## monoclinic Zr₆C₅O [C2/m, #12]
TM results
computed band gap: 0.00 eV

## Li2PtH6 [Fm-3m], (111) surface, 15.3 Å film
HISS results
electron affinity: 2.61 eV

## orthorhombic ZnSiO₃ [Pnma, #62], neutral point defect V_Si, 40-atom supercell
WC results
remark: doubtful: the moment doesn't fit the electron count, so bands are partly filled on this k-mesh
net spin moment of the cell: 2.476 μB
largest spin moment on one atom: 0.175 μB

## orthorhombic SnS [Cmc2₁, #36]
hybrid DFT (HSE06) results
computed smallest direct gap: 1.576 eV
experimental value: SnS (orthorhombic layered, Pnma): smallest direct gap = 1.33 eV (single crystal, 300 K, spectroscopic ellipsometry)

## hexagonal Ti₂Si [P6₃/mmc, #194], (101̄0) facet, d_slab = 15.2 Å
DFT (r2SCAN) results
surface energy: 2.45 J/m2

## Ag3NbS4 [P-43m], Cd substituting for Ag, 1 in 12
r2SCAN+D3(BJ)-ATM results
substitution energy: 0.39 eV

## SrCo2Ga2 [I4/mmm], neutral Ga vacancy, 25-atom cell
PBEsol+DMFT results
largest lasting moment of a d shell in the paramagnet: 0.545 μB
largest instantaneous moment of a d shell: 1.502 μB

## Rh2Pt3 [I4/mmm], (110) surface, 7.7 Å film
DFT (PBEsol) results
work function: 5.55 eV